Q: What does PET-OMat-S (machine-learned potential) give for Ba$_2$HoSbO$_6$ [#225] (remark: not the ground state)?
A: The V/N is 15.4 A^3/atom.

Task: estimate the DFT-r2SCAN result for Li$_2$SiSSe$_2$ [#44] (remark: without LO-TO splitting).
Answer: highest-frequency Γ mode without LO–TO splitting 493 cm^-1

Task: estimate the optB86b-vdW result for Cs2Mg4Se3S [Amm2].
Answer: D(E) averaged from about 0.2 eV below to about 0.2 eV above E$_F$ 0.475 states/eV per atom

Task: estimate the DFT-PBEsol result for K2AgSbO4 [I-4] (+2% biaxial strain in the (001) plane) (remark: doubtful).
Answer: average electronic part of the relative permittivity 3.895 and mean long-wavelength refractive index 1.974

Task: estimate the DFT-r2SCAN result for MgSb2O6 [C2/m].
Answer: crystal density 5.443 g cm⁻³, mean nearest-neighbour distance 1.933 Å, a-axis length 9.933 Å, b-axis length 3.817 Å, c-axis lattice parameter 6.627 Å and β (conventional cell) 117.9 degrees
In experiments on MgSb2O6 (bystromite, P42/mnm), the density is 5.7 g/cm³ (natural mineral).

Q: What does SevenNet-0 (machine-learned potential) give for ScAgF4 [P4/mmm]?
A: The V/N is 13.2 A^3/atom.

Task: estimate the WC result for wurtzite GaP [#186] (at 0.5 gigapascals).
Answer: V/N 20.4 A^3/atom
Measurements on GaP (F-43m) at ambient pressure find a volume of 20.24 Å³/atom (diffraction).

Task: estimate the DFT-HSE06 result for BeMg2ZnTe4 [P-42m].
Answer: heat of formation -0.75 eV atom⁻¹

Q: What does mBEEF give for CuHg$_2$AlTe$_4$ [#82]?
A: The computed energy band gap is 0.34 eV.

Q: What does DFT-r2SCAN give for GeSi3O8 [P2/m]?
A: The a-axis length is 4.236 Å, the b-axis length is 2.724 Å, the c-axis lattice parameter is 8.495 Å, the crystal density is 4.825 g cm⁻³, the mean nearest-neighbour distance is 1.786 Å and the β (conventional cell) is 90.25 degrees.

Task: estimate the DFT-r2SCAN result for VWN$_2$ [#189].
Answer: polycrystalline transverse sound velocity 4.632 km s⁻¹ and Debye temperature from elastic wave velocities 723.5 K

Task: estimate the PET-OMat-S (machine-learned potential) result for Ga$_5$N$_2$PAs$_2$ [#160].
Answer: heat of formation -0.14 eV atom⁻¹

Task: estimate the DFT-r2SCAN result for SrCaCu$_2$As$_2$ [#164].
Answer: elastic modulus C$_{44}$ 39.29 GPa, ν$_{VRH}$ 0.213, longitudinal sound speed in the polycrystalline material 4.963 km s⁻¹, polycrystalline transverse sound velocity 2.996 km s⁻¹ and Debye temperature from elastic wave velocities 357.3 K

Task: estimate the MACE-MPA-0 (machine-learned potential) result for Au3In [Pmmn] (+0.75% biaxial strain in the (001) plane).
Answer: lowest zone-center optical phonon frequency (negative if imaginary) 31.07 cm^-1

Task: estimate the optB86b-vdW result for InBiO2 [R-3m].
Answer: V/N 17.0 A^3/atom

Task: estimate the HISS result for PbZnTe$_2$ [#8].
Answer: computed energy band gap 0.95 eV